## K2PtTeSe [Imm2]
r2SCAN+rVV10 results
computed least direct gap with spin-orbit coupling: 1.49 eV

## I3Tl [Pnma, orthorhombic]
r2SCAN+rVV10 results
computed least direct gap with spin-orbit coupling: 1.57 eV

## GeO6RhSb [P-31c, trigonal]
r2SCAN results
computed least direct gap with spin-orbit coupling: 1.42 eV

## Bi2O16Te2W3 [C2/c, monoclinic]
r2SCAN results
computed least direct gap with spin-orbit coupling: 3.23 eV

## S4Te2Tl [C2, monoclinic]
r2SCAN+rVV10 results
computed least direct gap with spin-orbit coupling: 0.98 eV

## AgInMg2Te4 [I-42m, tetragonal]
r2SCAN+rVV10 results
computed least direct gap with spin-orbit coupling: 1.43 eV

## AlBa3Bi3 [Cmce, orthorhombic]
r2SCAN+rVV10 results
computed least direct gap with spin-orbit coupling: 0.08 eV

## C5H16N2O11S2U [P-1, triclinic]
r2SCAN+rVV10 results
computed least direct gap with spin-orbit coupling: 2.25 eV

## AsFeTa [F-43m, cubic]
r2SCAN results
computed least direct gap with spin-orbit coupling: 1.82 eV

## CaYbBr4 [C2/m]
r2SCAN+rVV10 results
computed least direct gap with spin-orbit coupling: 0.51 eV

## Br8Na2NbTl [P-1, triclinic]
r2SCAN+rVV10 results
computed least direct gap with spin-orbit coupling: 0.73 eV

## AuBr2 [P-1, triclinic]
r2SCAN+rVV10 results
computed least direct gap with spin-orbit coupling: 0.97 eV

## Ca3O6Te [R-3, rhombohedral]
r2SCAN results
computed least direct gap with spin-orbit coupling: 4.77 eV

## ordered Hg0.75Cd0.25Cl2 [R-3m, rhombohedral]
r2SCAN+rVV10 results
computed least direct gap with spin-orbit coupling: 2.52 eV

## FKO5Pa2 [P4/mmm, tetragonal]
r2SCAN results
computed least direct gap with spin-orbit coupling: 3.09 eV

## Cs2S6Sb2U [C2/m, monoclinic]
r2SCAN+rVV10 results
computed least direct gap with spin-orbit coupling: 0.71 eV

## ordered AgI0.5Cl0.5 [I-42d, tetragonal]
r2SCAN+rVV10 results
computed least direct gap with spin-orbit coupling: 1.53 eV

## Sb2SeS2 [C2/m]
r2SCAN+rVV10 results
computed least direct gap with spin-orbit coupling: 1.08 eV
experimental value: Sb2SeS2 (alloy, Pnma): band gap = 1.42 eV (film, optical transmission)

## Au2ClORb5 [Immm, orthorhombic]
r2SCAN+rVV10 results
computed least direct gap with spin-orbit coupling: 0.97 eV

## Pt3Rb2S6Zr [Fmmm, orthorhombic]
r2SCAN results
computed least direct gap with spin-orbit coupling: 1.28 eV

## Ca2P3Pa [C2/m, monoclinic]
r2SCAN results
computed least direct gap with spin-orbit coupling: 1.28 eV

## O4Rb3Sb [I-42m, tetragonal]
r2SCAN+rVV10 results
computed least direct gap with spin-orbit coupling: 3.05 eV

## ordered TlI0.8Br0.2 [Immm, orthorhombic]
r2SCAN+rVV10 results
computed least direct gap with spin-orbit coupling: 1.89 eV

## P15Tl [P-1, triclinic]
r2SCAN+rVV10 results
computed least direct gap with spin-orbit coupling: 1.51 eV